DFT results

CsTbCdSe₃ (Cmcm) / PBEsol / enthalpy of formation: -1.4 eV/atom
Li3NiCoMnO6 (C2) / BEEF-vdW / lattice parameter along the a axis: 5.034 Å / unit cell dimension b: 8.674 Å / c: 5.061 Å / β: 109.52 deg
InTe (Fm-3m) / RPBE (remark: the same as without the splitting, since it is a metal in RPBE) / ω_max(Γ) with LO-TO splitting: 68.1 cm^-1
orthorhombic Cr₃C₂ / PBEsol / spin contribution to the Cr magnetic moment: 0.00 Bohr magnetons / spin contribution to the C magnetic moment: 0.00 Bohr magnetons
cubic BaZrO₃ (Pm3̄m) / HSEsol / bulk modulus: 175 GPa
V6O13 (C2/m) / BLYP, Reuss's bound, as under hydrostatic pressure / bulk modulus: 113 GPa
zinc-blende CdTe (F-43m) / PBE (remark: of the electrons alone, at long wavelengths) / refraction index: 3.01 / Δn: 0.000; vs lab value: refractive index = 2.75 (at 1400 nm)
K₂CrO₄ (Pnma) / r²SCAN+D3 / calculated minimum direct band gap: 3.34 eV
BaV₂O₆·H₂O (P2₁2₁2₁) / rev-vdW-DF2 / effective isotropic shear modulus μ: 17.7 GPa / orientation-averaged Young's modulus: 45.5 GPa / isotropic Poisson's ratio: 0.282 / elastic stiffness constant C11: 62.6 GPa / elastic stiffness constant C12: 30.8 GPa / elastic stiffness constant C13: 24.4 GPa
Gd(NO₃)(OH)₂ (P2₁), geometry: r2SCAN-rVV10 / B3LYP / calculated minimum direct band gap: 5.80 eV
cubic Laves phase HfZn₂ / PBE / V/N: 17 Å3/atom; vs lab value: volume = 16.34 Å³/atom (diffraction)
stibnite Sb₂S₃ (Pnma) / rev-vdW-DF2 / calculated minimum direct band gap: 1.27 eV; vs lab value: smallest direct gap = 1.72 eV (single crystal, direct, optical absorption)